crystal; symmetry; system; method; remark; V/N [A^3/atom]; lab value
Ta5Cu; Cmmm; -; HISS; -; 17.1; -
Mg3Pt2PdGa3; P-62m, No. 189; -; r2SCAN meta-GGA; -; 16.8; -
rock salt stannous sulfide; -; -; MS0; doubtful: the cell's symmetry or starting geometry may have kept it from a lower structure; 24.5; volume = 24.39 Å³/atom (diffraction)
GaAlB2N4; R3m, No. 160; (0001) biaxial strain, ε = +0.5%; LAK; -; 8.6; -